Calculated properties

According to DFT-HSE06, tetragonal K2HgSnSe4 in I-42m (+3% biaxial strain in the (001) plane) has a volume of 31.3 Å³/atom. In the lab, unstrained K2HgSnSe4 (I-42m) shows a volume of 28.27 Å³/atom (diffraction).
At the SOGGA level, orthorhombic CsLiCdTeSe in C2221 shows an electron effective mass of 0.17 m_e.
According to DFT-r2SCAN, trigonal Th2As2Se in P-3m1 has a shear modulus (Hill average) of 19.43 GPa, a Young's modulus (Hill average) of 53.84 GPa, an elastic constant C11 of 109.5 GPa, an elastic constant C12 of 71.77 GPa and an elastic constant C13 of 72.19 GPa.
According to TM, Mo4W5 in P-3m1 has a calculated band gap of 0.00 eV.
According to DFT-r2SCAN, trigonal Pt3Pd2 in P-3m1 (on the lattice of Pt3Au2) has a density of states within about 0.2 eV of the Fermi level of 1.853 states/eV per atom.
According to DFT-r2SCAN, rhombohedral Ra2LaSbO6 in R-3 (remark: doubtful) has a calculated smallest direct gap of 4.621 eV.
At the DFT-r2SCAN level, hexagonal BaAgP in P63/mmc (remark: without LO-TO splitting) shows a highest zone-center phonon of 216 cm-1.
At the DFT-r2SCAN level, orthorhombic In4AlPAs4 in Imm2 (+2% uniaxial strain along [100]) shows a calculated smallest direct gap of 0.580 eV.
At the DFT-PBEsol level, CaSbO2Cl in P21/m shows a transverse speed of sound in a polycrystal of 2.330 km/s and an elastic Debye temperature of 292.2 K.
According to MACE-MPA-0 (machine-learned potential), tetragonal CaOsPtSi2 in I-4m2 (remark: without LO-TO splitting) has a highest zone-center phonon of 375 cm-1.
At the DFT-r2SCAN level, rhombohedral PbHg4SeTe4 in R3m (remark: doubtful: the gap is so narrow that the bands may be crossed or inverted) shows a calculated band gap of 0.06 eV.
According to DFT-HSE06, ZrTa5Pt2 in P-4m2 (on the lattice of TiTa5Pt2) has a calculated band gap of 0.00 eV.
According to DFT-PBEsol, Sn5GeSi3C in Cm (-4.5% biaxial strain in the (001) plane, other dimensions held) has a density of states within about 0.2 eV of the Fermi level of 0.070 states/eV per atom, an energy relative to the unstrained cell of 52.86 meV/atom and a mean in-plane stress, positive in tension of -8.403 GPa.
According to PET-OMat-S (machine-learned potential), monoclinic InGaNBi in Pm has a volume of 22.5 Å³/atom.
At the DFT-r2SCAN level, Ge3Si2C in P3m1 (+1% biaxial strain in the (10-10) plane, other dimensions held) shows a density of states within about 0.2 eV of the Fermi level of 0.065 states/eV per atom, an energy relative to the unstrained cell of 2.737 meV/atom and a mean in-plane stress, positive in tension of 2.339 GPa.
According to SOGGA, MgNbGa2 in P4/mmm has a bulk modulus of 114 GPa.
At the GLLB-SC level, tetragonal silver tungsten sulfide (Ag2WS4) in I-42m (+3% uniaxial strain along [100]) shows a calculated band gap of 1.93 eV.
According to PBEsol+D3, tetragonal Cd2SeS in P-4m2 (4 + 4 superlattice) has a volume of 26.1 Å³/atom.
According to DFT-r2SCAN, orthorhombic NiAgIn in Imma has a volume of 18.4 Å³/atom.
At the DFT-PBEsol level, monoclinic In2SnI4 in C2/m (at 0.5 GPa) shows a density of 5.583 g/cm³, a mean distance to the nearest neighbour of 3.173 Å, a shortest distance from I to its first shell of neighbours of 3.137 Å, a longest distance from I to its first shell of neighbours of 3.871 Å and a change in volume of -15.03 %.
At the DFT-r2SCAN level, trigonal BaCaZn2Ge2 in P-3m1 shows a lowest optical phonon at the zone centre (negative if imaginary) of 75.26 cm⁻¹.
According to DFT-PBEsol, orthorhombic GaAl3P3As in Amm2 (remark: doubtful) has a static dielectric constant of 11.4.
At the r²SCAN+rVV10 level, B-type scandia in C2/m (+1.5% uniaxial strain along [001], other dimensions held) shows a calculated band gap of 4.00 eV. When unstrained Sc2O3 (Ia-3) is measured, the band gap is 6.0 eV (approximate).
According to DFT-PBEsol, orthorhombic CsRbLi4AsP in Pmm2 (remark: without LO-TO splitting) has a highest zone-center phonon of 456 cm-1.
At the DFT-r2SCAN level, tetragonal InBN2 in P-4m2 (at 3 GPa) shows a volume of 9.9 Å³/atom.
According to DFT-r2SCAN, tetragonal MgAg2GeS4 in P-42m (remark: doubtful: two programs disagree under PBEsol) has a hole mass (harmonic mean over directions) of 1.455 m_e.
At the DFT-r2SCAN level, In3AlSbN3 in Pmm2 shows a volume of 18.0 Å³/atom.
At the r²SCAN+D3(BJ) level, cubic Ba2ZnSbO6 in Fm-3m (on the lattice of Ba2MgSbO6) shows a density of states within about 0.2 eV of the Fermi level of 0.962 states/eV per atom.
At the DFT-PBEsol level, orthorhombic dicalcium cuprate (Ca2CuO3) in Immm shows a lowest optical phonon at the zone centre (negative if imaginary) of 163.0 cm⁻¹.
According to vdW-DF3-opt2, trigonal AlGeTe3 in P-31m has a hole mass (harmonic mean over directions) of 0.308 m_e.
At the DFT (LDA) level, Ga2Al3P2As3 in R3m shows a formation energy of -0.46 eV/atom.
According to PBEsol+SOC, D022 TaPt3 in I4/mmm has a density of states within about 0.2 eV of the Fermi level of 0.395 states/eV per atom and a mean Fermi velocity of 5.044 10⁵ m/s.